formula & space group & system & method & computed band gap [eV] & experimental value \\
\hline
LaO$_{3}$Sc & R3c, rhombohedral & lattice fixed to that of YScO$_{3}$ & DD-r2SCANH & 6.89 & unstrained LaO3Sc (Pnma): band gap 6.0 eV (onset of optical conductivity) \\